Calculated properties

| Compound | Space group | Case | lab value | Method | Result |
|---|---|---|---|---|---|
| Fe$_3$C | Pnma | - | a = 5.092, b = 6.751, c = 4.514 Å (polycrystal, X-ray diffraction, on the paper's own axes) | DFT-PBEsol | lattice parameter a 4.935 Å; lattice constant b 6.680 Å; unit-cell parameter c 4.369 Å |
| Pb$_5$Zr$_3$Ti$_2$O$_{15}$ | Cm | - | - | DFT-PBEsol | lattice parameter a 17.23 Å; lattice constant b 5.741 Å; unit-cell parameter c 7.148 Å; conventional unit cell angle β 105.8 ° |
| SiO$_2$ | - | (001) thin film, with a thickness of about 9 Å | - | DFT-PBEsol | lattice parameter a 7.091 Å; lattice constant b 7.091 Å; avg. NN distance r$_{NN}$ 1.592 Å; thickness excluding van der Waals radii 7.907 Å |
| Sn2GeSSe5 | Cm | - | - | r²SCAN+D3(BJ) | lattice parameter a 19.33 Å; lattice constant b 3.726 Å; unit-cell parameter c 6.174 Å; D$_{calc}$ 5.505 g cm⁻³; avg. NN distance r$_{NN}$ 2.589 Å; conventional unit cell angle β 90.18 ° |
| In$_4$GaPAs$_4$ | R3m | - | - | DFT-PBEsol | lattice parameter a 4.217 Å; unit-cell parameter c 51.70 Å; D$_{calc}$ 5.377 g cm⁻³; avg. NN distance r$_{NN}$ 2.548 Å; minimum interatomic distance 2.362 Å |
| CoNi$_2$Fe$_3$ | P3m1 | - | - | DFT-PBEsol | lattice parameter a 3.941 Å; unit-cell parameter c 4.844 Å |
| TiTaAl$_2$ | Pmmm | - | - | DFT-PBEsol | lattice parameter a 2.813 Å; lattice constant b 4.062 Å; unit-cell parameter c 5.614 Å; D$_{calc}$ 7.321 g cm⁻³; avg. NN distance r$_{NN}$ 2.797 Å; minimum interatomic distance 2.788 Å |
| MgZnO$_2$ | R$\bar{3}$m | point defect Al$_{\mathrm{Zn}}$, 1 out of 7 | - | DFT-PBEsol | lattice parameter a 3.019 Å; unit-cell parameter c 14.65 Å; ⟨d$_{NN}$⟩ (dopant site, 6-fold coordination) 1.989 Å; relative change in volume per atom 1.026 % |
| ThRu$_2$Ge$_2$ | I4/mmm | point defect Sn$_{\mathrm{Ge}}$, 1 out of 10 | - | DFT-r2SCAN | lattice parameter a 4.309 Å; unit-cell parameter c 9.999 Å; ⟨d$_{NN}$⟩ (dopant site, 5-fold coordination) 2.607 Å; relative change in volume per atom 1.848 % |
| Pb$_2$ZrTiO$_6$ | P4mm | - | - | DFT-PBE | lattice parameter a 3.983 Å; unit-cell parameter c 9.088 Å |
| InB$_5$As$_6$ | Pm | - | - | DFT-PBEsol | lattice parameter a 6.191 Å; lattice constant b 3.479 Å; unit-cell parameter c 8.733 Å; D$_{calc}$ 5.460 g cm⁻³; avg. NN distance r$_{NN}$ 2.106 Å; mean separation ⟨d⟩ between indium and its 4 closest neighbors 2.461 Å |
| PbSiC$_2$ | P3m1 | point defect Ga$_{\mathrm{Si}}$ (site 1 of 3), x_Ga = 11.1% | - | DFT-PBEsol | lattice parameter a 3.400 Å; unit-cell parameter c 16.95 Å; ⟨d$_{NN}$⟩ (dopant site, 4-fold coordination) 2.135 Å; relative change in volume per atom 0.885 % |
| Al$_5$PAs$_2$Sb$_2$ | P1 | point defect Ge$_{\mathrm{As}}$ (site 1 of 2), 1 out of 6 | - | DFT-PBE | lattice parameter a 4.117 Å; lattice constant b 5.933 Å; unit-cell parameter c 11.03 Å; ⟨d$_{NN}$⟩ (dopant site, 4-fold coordination) 2.474 Å; relative change in volume per atom 0.125 % |
| Y$_2$TaNbO$_8$ | C2 | point defect Al$_{\mathrm{Y}}$ (site 1 of 2), 1 out of 4 | - | DFT-PBE | lattice parameter a 6.832 Å; lattice constant b 11.20 Å; unit-cell parameter c 5.019 Å; ⟨d$_{NN}$⟩ (dopant site, 8-fold coordination) 2.456 Å; relative change in volume per atom -1.281 % |
| silver subfluoride (Ag$_2$F) | P$\bar{3}$m1 | - | a = 2.995, c = 5.712 Å (CdI2 type) | DFT-PBEsol | lattice parameter a 2.945 Å; unit-cell parameter c 5.745 Å |
| Ga$_3$InP$_4$ | Cm | - | - | DFT-PBE | lattice parameter a 6.876 Å; lattice constant b 3.972 Å; unit-cell parameter c 13.21 Å; D$_{calc}$ 4.186 g cm⁻³; avg. NN distance r$_{NN}$ 2.401 Å; mean separation ⟨d⟩ between indium and its 4 closest neighbors 2.518 Å |
| CoIr | P4/nmm | point defect Mn$_{\mathrm{Ir}}$ (next to 4 Co and 8 Ir), x_Mn = 25% | - | DFT-PBE | lattice parameter a 2.706 Å; unit-cell parameter c 13.71 Å |
| PbSi$_2$Ge$_3$ | F222 | - | - | DFT-PBE | lattice parameter a 5.819 Å; lattice constant b 5.820 Å; unit-cell parameter c 17.90 Å; D$_{calc}$ 5.273 g cm⁻³; avg. NN distance r$_{NN}$ 2.502 Å; mean separation ⟨d⟩ between lead and its 4 closest neighbors 2.708 Å |
| Pt$_6$GaSn | P4/mmm | - | - | DFT-PBE | lattice parameter a 4.002 Å; unit-cell parameter c 7.998 Å; D$_{calc}$ 17.62 g cm⁻³; avg. NN distance r$_{NN}$ 2.791 Å; mean separation ⟨d⟩ between gallium and its 12 closest neighbors 2.796 Å |
| PtSeTe | P$\bar{3}$m1 | - | - | DFT-PBEsol | lattice parameter a 3.914 Å; unit-cell parameter c 9.868 Å; D$_{calc}$ 10.19 g cm⁻³; avg. NN distance r$_{NN}$ 2.610 Å; minimum interatomic distance 2.556 Å |
| Y$_2$Sc$_3$N$_5$ | I4/mmm | point defect O$_{\mathrm{N}}$ (next to 6 Sc), x_O = 10% | - | DFT-PBEsol | lattice parameter a 3.287 Å; unit-cell parameter c 23.05 Å; ⟨d$_{NN}$⟩ (dopant site, 6-fold coordination) 2.302 Å; relative change in volume per atom -0.631 % |
| Ga$_2$AlN$_2$P | Cm | point defect Zn$_{\mathrm{Al}}$ (site 2 of 2), x_Zn = 25% | - | DFT-PBE | lattice parameter a 12.93 Å; lattice constant b 3.309 Å; unit-cell parameter c 8.284 Å; ⟨d$_{NN}$⟩ (dopant site, 3-fold coordination) 2.160 Å; relative change in volume per atom 0.214 % |
| zinc-blende AlAs | F$\bar{4}$3m | - | a = 5.661 Å (powder, Debye-Scherrer X-ray diffraction) | DFT-PBEsol | lattice parameter a 5.685 Å |
| AlN | F$\bar{4}$3m | point defect C$_{\mathrm{N}}$, 1 out of 27 | - | DFT-PBEsol | lattice parameter a 4.388 Å; ⟨d$_{NN}$⟩ (dopant site, 4-fold coordination) 1.949 Å; relative change in volume per atom 0.691 % |